Calculated properties

In experiments on unstrained MoN (P63mc), the band gap is 0 eV (a metal, no gap). δ-MoN in P63mc (+1% biaxial strain in the (0001) plane) was studied in PBE+rVV10L, where its calculated band gap equals 0.00 eV.
Experiment gives WMoSe4 (alloy, P63/mmc) a smallest direct gap of 1.6 eV (80 K, reflectance). Within DFT-r2SCAN, WMoSe4 in P-6m2 is found to have a calculated smallest direct gap of 1.433 eV.
Ba2TiNbSe6 in P-3m1 was studied in DFT (LDA) (remark: doubtful), where its density of states at the Fermi level equals 0.143 states/eV per atom.
Cs2Cu2Cl3Br3 in Cm was studied in DFT-PBE, where its largest spin moment on one atom equals 0.477 μB.
ZrTa2 in I4/mmm (+1.5% uniaxial strain along [001]) was studied in DFT-PBEsol, where its mean transverse strain equals -0.541 %.
GeZnO2 in P4mm was studied in r2SCAN+rVV10, where its density equals 4.919 g/cm³, its mean distance to the nearest neighbour equals 1.994 Å, its lattice constant a equals 3.705 Å and its mean distance from the Ge site to its 4 nearest neighbours equals 2.068 Å.
RhNi2 in P-3m1 was studied in DFT-PBE, where its lowest optical phonon at the zone centre (negative if imaginary) equals 107.7 cm⁻¹.
Experimentally, MgGeO3 (ilmenite, R-3) at ambient pressure has a density of 4.97 g/cm³. Within DFT-PBE, MgGeO3 in R32 (at 4 GPa) is found to have a lattice constant a of 5.024 Å, a lattice constant c of 13.41 Å, a density of 4.926 g/cm³, a mean distance to the nearest neighbour of 1.940 Å, a shortest distance from Mg to its first shell of neighbours of 1.980 Å and a longest distance from Mg to its first shell of neighbours of 2.179 Å.
Within rVV10, GeGa2Sb2Se7 in P3m1 (remark: doubtful: the gap is so narrow that the bands may be crossed or inverted) is found to have a calculated smallest direct gap of 0.464 eV.
BiAuPdSn in P3m1 was studied in PET-MAD-S 1.6 (machine-learned potential), where its bulk modulus equals 77 GPa.
Within DFT-PBE, SrCaO2 in R-3m (under 4 GPa) is found to have a lattice constant a of 3.497 Å, a lattice constant c of 17.18 Å, a density of 4.372 g/cm³ and a mean distance to the nearest neighbour of 2.452 Å.
Be in P63/mmc (under 16 GPa) was studied in r2SCAN+rVV10, where its resistivity times mean free path, ρλ (along c) equals 24.35 10⁻¹⁶ Ω m².
Within vdW-DF2, Sn6SiC3 in R3m is found to have a density of states within about 0.2 eV of the Fermi level of 0.452 states/eV per atom.
Within SevenNet-l3i5 (machine-learned potential), PbSiCSn in P3m1 (remark: without LO-TO splitting) is found to have a highest zone-center phonon of 874 cm⁻¹.
Nb8As3P5 in Cm (+3% (001) biaxial strain) was studied in PET-OMat-S (machine-learned potential), where its energy relative to the unstrained cell equals 24.55 meV/atom and its mean in-plane stress, positive in tension equals 7.501 GPa.
Pt3Fe in C2/m was studied in DFT-PBEsol (remark: not the ground state), where its mean distance from the Pt site to its 12 nearest neighbours equals 2.730 Å.
Within DFT (LDA), LiPSe2 in Cc (with the lattice vectors of LiAsSe2) (remark: doubtful) is found to have a hole mass (harmonic mean over directions) of 0.817 m_e.
Within optB88-vdW, K3Sb2Cl9 in P321 is found to have a hole mass (harmonic mean over directions) of 0.865 m_e.
PbCdO2 in P4/nmm was studied in rev-vdW-DF2, where its calculated band gap equals 1.21 eV.
Within DFT-PBE, WMoN2 in P3m1 (-1.5% (10-10) biaxial strain) is found to have a calculated band gap of 0.00 eV.
AgCuIn4 in I422 was studied in DFT (LDA), where its formation energy equals -0.02 eV per atom.
PbSnSSe in R3m ([1-100], [0001] shear strain component = +4.5%) was studied in DFT-PBE, where its energy relative to the unstrained cell equals 5.346 meV/atom and its shear stress equals 1.498 GPa.
Within DFT-HSE06, YBO3 in Pnma (under 3 GPa) (remark: doubtful) is found to have a calculated band gap of 6.63 eV.
Within PET-OMAD-S (machine-learned potential), Sc2Ni2Sn in P4/mbm (-0.75% [001] uniaxial strain) is found to have an energy relative to the unstrained cell of 0.206 meV/atom and a uniaxial stress, positive in tension of -0.546 GPa.
Within DFT-PBE, Ga4AlPAs4 in R3m is found to have a calculated smallest direct gap of 0.549 eV.
HfZrTi2O8 in I-4 (-2.4% biaxial strain in the (001) plane) was studied in DFT-PBE, where its strain normal to the (001) plane equals 1.991 %.
An ultrathin sheet of WTe2 (uniaxially strained by +3% along a shortest lattice vector) was studied in DFT-PBE, where its hole mass (harmonic mean over directions) equals 0.393 m_e, its energy relative to the unstrained cell equals 7.968 meV/atom and its uniaxial stress, positive in tension equals 2.251 N/m.
Within DFT-PBE, GeSi3O8 in C2 (+1% equibiaxial strain in (001), other strain components zero) is found to have an electron effective mass of 0.62 electron masses.
Within DFT-PBE, MgAl2CGe in P3m1 (under 3 GPa) is found to have a volume of 15.2 Å³ per atom.
Within PBE+D3, SnSiC2 in R3m is found to have an elastic constant C33 of 353.5 GPa, an elastic constant C44 of 62.83 GPa, a Poisson's ratio (Hill average) of 0.211, a longitudinal speed of sound in a polycrystal of 7.119 km/s, a transverse speed of sound in a polycrystal of 4.306 km/s and an elastic Debye temperature of 589.5 K.
Within PBE0@PBE, W2Mo2SSe7 in P3m1 (-0.5% (0001) biaxial strain) is found to have a calculated smallest direct gap of 2.612 eV.
Within DFT-PBE, Al4P2AsSb in P-42m is found to have a transverse speed of sound in a polycrystal of 3.500 km/s and an elastic Debye temperature of 403.3 K.